Crystal	Space group	System	Theory	Remark	Result	measured
wurtzite ZnS	P63mc	-	HSE06	-	HSE06 BTE lattice thermal conductivity κ_L in the best-conducting direction at 300 K 36.62 W/m-K	-
Zr6AlO	R-3	-	r2SCAN	-	formation enthalpy -0.8 eV per atom	-
Sr2CdSbP	Cmc21	-	r2SCAN+rVV10	-	ρ 4.88 g/cc; energy relative to competing phases 3 meV per atom; cohesive energy (E_coh) 3.37 eV per atom	-
zinc-blende MgS	-	-	a learned potential, harmonic, on a structure that the potential relaxed and DFT didn't	-	minimum optical mode frequency at Γ from a machine-learning force field (MLFF, imaginary modes negative) 343 cm⁻¹; highest Γ-point phonon frequency without LO-TO splitting (machine-learning potential) 343 cm⁻¹; lowest phonon frequency at cell-doubling wavevectors from a machine-learning potential (negative if imaginary) 88 cm⁻¹; imaginary soft-mode frequency from an ML potential (most negative value, 0 if none) 0 cm⁻¹; upper limit of the phonon spectrum predicted by an ML potential 450 cm⁻¹; mean phonon frequency ⟨ω⟩ (MLIP) 255 cm⁻¹	MgS (Fm-3m): highest zone-centre phonon 240 cm⁻¹ (infrared spectroscopy)
LaCoSb2	P4/nmm	-	r2SCAN	-	middle principal plasma frequency normalised by the highest 0.98; solar-weighted absorptance of a planar surface 45 %; visible light transmittance of a film 200 nm thick 0.00 %; −ε_1/ε_2 at 555 nm 0.00; reflectance (555 nm) 45 %; absolute reflectance anisotropy between polarizations at 555 nm 9 points	-
Mg2CdTe3	Cc	-	TASK	-	theoretical E_gap 3.6 eV	-
Ca3Au	Pnma	(010) facet	r2SCAN+rVV10	-	surface energy 0.6 J/m2	-
BaSnGe3O9	P-6c2	(10-10) facet	r2SCAN	may be polar	surface energy 1.4 J/m2	-
GdAsTe	Pnma	-	HSE06	-	theoretical direct gap E_g^dir 0.54 eV; theoretical band gap with SOC 0.48 eV	-
CaBi2Se4	R-3m	-	Boltzmann equation in r2SCAN+rVV10	-	r2SCAN BTE coherent share of κ_lat at 300 K 5.99 %; lattice thermal conductivity anisotropy ratio κ_max/κ_min at 300 K (BTE, r2SCAN) 3.40; smallest eigenvalue of the κ_L tensor at 300 K (r2SCAN-BTE) 0.93 W/m-K; mean fractional phonon linewidth at T = 300 K from r²SCAN Boltzmann transport calculations 2.33 %; direction-averaged lattice contribution to the thermal conductivity at 300 K from Boltzmann transport theory at the r2SCAN level 2.41 W/m-K	-
MoP2	Cmc21	-	r2SCAN+rVV10	-	current spin polarization P (majority minus minority) 0.00 %; √⟨v_F²⟩ 3.82 10⁵ m/s; smallest principal value of the plasma frequency tensor 1.83 eV; resistivity scaling figure of merit ρ_0 × λ 48.3 10⁻¹⁶ Ω m²; ρλ along the best axis 34.7 10⁻¹⁶ Ω m²; resistivity–mean free path product along the least favorable axis 93.1 10⁻¹⁶ Ω m²	-
Ho2Ni2Al	Immm	(013) surface, no spin	r2SCAN	-	work function Φ 3.5 eV	-
Li2Ba3Pb5	Immm	-	r2SCAN	-	magnetization M 0.0 μB per atom	-
GdNiO2	C2/m	-	HSE06	-	maximum phonon frequency ω_max at Γ (HSE06, no NAC) 678 cm⁻¹; Raman scattering efficiency of the strongest peak above 50 cm⁻¹ (HSE06) 59.4 10⁻⁹ per cm and steradian; sum of HSE06 scattering efficiencies of all Raman peaks above 50 cm⁻¹ excluding longitudinal optical phonons 127.0 10⁻⁹ per cm and steradian; fraction of the total integrated Raman intensity in the strongest peak (HSE06) 47 %	-
Ti4GaN2	Cmcm	-	r2SCAN	-	electrical resistivity of a square nanowire 8 nm wide at 300 K (r2SCAN, with any SOC correction) 26.1 micro-ohm cm; r2SCAN Drude scattering time τ of electrons at 300 K, including any SOC correction 14.6 fs; Ziman resistivity ρ_e-ph at T = 77 K 2.92 micro-ohm cm; Drude plasma frequency from r2SCAN, SOC-corrected where applicable 3.07 eV; r2SCAN phonon-limited temperature coefficient of resistivity α at 300 K with any correction for spin-orbit coupling 0.431 % per K; maximum-to-minimum directional resistivity ratio from r2SCAN with any spin-orbit coupling correction 4.02	-
ThFe4Al8	I4/mmm	-	r2SCAN	-	TD-DFT optical penetration depth δ_p at λ = 30.4 nm 46.3 nm; TD-DFT optical penetration depth δ_p at λ = 58.4 nm 23.0 nm; reflectance at a wavelength of 30.4 nm from time-dependent density functional theory 0.39 %; reflectance at a wavelength of 58.4 nm from time-dependent density functional theory 5.7 %	-